orthorhombic TlAg2I3 (Cmcm)
functional: HSE06@PBE
computed band gap: 2.9 eV

tetragonal Be3CdO4 (I-42m), constrained to the Be3ZnO4 lattice
functional: MACE-MPA-0 (machine-learned potential)
bulk modulus: 243 GPa

marcasite FeS2 (Pnnm)
functional: DFT-PBEsol
volume: 13 Å³/atom
expt.: volume 13.61 Å³/atom (diffraction)

rhombohedral ordered Ge0.25Sn0.75C (R3m)
functional: PET-MAD-S 1.6 (machine-learned potential)
formation energy: 1.0 eV/atom

monoclinic ordered Ta0.25Nb0.75P (C2), biaxially strained by +3% in the (001) plane
functional: PET-OMat-S (machine-learned potential)
volume: 17 Å³/atom

Ba2ZrSnO6 (Fm-3m)
functional: HSE06@PBE
computed band gap: 6.1 eV
expt.: BaZr0.5Sn0.5O3 (alloy, Pm-3m): band gap 4.2 eV (UV-vis diffuse reflectance at room temperature)

tetragonal Au2PbGeSe4 (I-4)
functional: DFT-PBE
remark: doubtful: the gap is so narrow that the bands may be inverted
electron effective mass: 0.27 m_e

NaYAsBr (R3m), at 8 GPa
functional: DFT (LDA)
lowest optical phonon at the zone centre (negative if imaginary): 115.5 cm⁻¹

rhombohedral MgCdZn3O5 (R3m), biaxially strained by -1.5% in the (10-10) plane
functional: DFT (LDA)
computed smallest direct gap: 0.377 eV

HfTiV2O8 (P2), -1.6% biaxial strain in the (001) plane
functional: DFT-PBE
lattice constant a: 5.343 Å
lattice constant b: 5.355 Å
lattice constant c: 5.630 Å
density: 5.331 g/cm³
mean distance to the nearest neighbour: 1.915 Å
shortest distance from V to its first shell of neighbours: 1.882 Å

MnPbF6 (P4/mmm)
functional: DFT-PBE
remark: doubtful: it includes the strain energy of another functional's geometry
formation energy: -2.1 eV/atom

orthorhombic SnTiN2 (Ima2)
functional: DFT-PBEsol
electron effective mass: 0.50 m_e

hexagonal BaPtSb (P-6m2)
functional: TPSS
computed band gap: 0.0 eV
expt.: band gap 0 eV (a metal, no gap)

chalcopyrite ZnGeAs2 (I-42d)
functional: PET-OMAD-S (machine-learned potential)
volume: 22 Å³/atom
expt.: volume 22.40 Å³/atom (diffraction)

monoclinic NaCrSe2 (C2/m)
functional: DFT (LDA)
remark: not the ground state
largest spin moment on one atom: 2.718 μB
expt.: NaCrSe2 (R-3m): ordered moment 2.3 μB (for Cr, neutron diffraction)

trigonal ordered In0.5Ga0.5N (P3m1)
functional: DFT-PBE
volume: 14 Å³/atom

HfW2TiSi4 (Pm)
functional: PET-OMat-S (machine-learned potential)
volume: 15 Å³/atom

monoclinic HfSnS4 (P2/m), biaxially strained by +3% in the (100) plane
functional: r2SCAN+rVV10
energy relative to the unstrained cell: 18.97 meV/atom
mean in-plane stress, positive in tension: 4.324 GPa

monoclinic Na3BS3 (C2/c), +4.5% shear deformation between [001] and [010]
functional: DFT-PBEsol
lowest optical phonon at the zone centre (negative if imaginary): 24.72 cm⁻¹
mean electronic relative permittivity: 3.811
long-wavelength refractive index (mean over directions): 1.952

hexagonal CrMoN2 (P63/mmc), (0001)-plane biaxial strain: +3.6%, cell clamped out of plane
functional: optB88-vdW
density of states within about 0.2 eV of the Fermi level: 0.756 states/eV per atom
energy relative to the unstrained cell: 49.26 meV/atom
mean in-plane stress, positive in tension: 22.97 GPa

ZrSe3, ultrathin sheet, biaxial in-plane strain ε = +1.6%
functional: DFT (LDA)
ionization potential: 5.5 eV

Sc2Te3, ultrathin sheet
functional: DFT-PBE
lattice constant a: 4.149 Å
mean distance to the nearest neighbour: 2.891 Å
height between the outermost atoms: 6.906 Å
shortest distance from Te to its first shell of neighbours: 2.846 Å
longest distance from Te to its first shell of neighbours: 3.067 Å

monoclinic AgInCl4 (C2/m), biaxially strained by +1.5% in the (100) plane
functional: PBE+D3(BJ)
static dielectric constant: 7

tetragonal CuIn (P4/mmm), relaxed from Cmmm
functional: DFT (LDA)
remark: doubtful: it includes the strain energy of another functional's geometry
energy relative to the P4/mmm structure: -0.44 meV/atom